KSbP2Se6 (P21): theory against experiment

Volume: calculated: r²SCAN+rVV10 27.45 Å³/atom; rev-vdW-DF2 27.18 Å³/atom | measured: 27.52 Å³/atom (diffraction)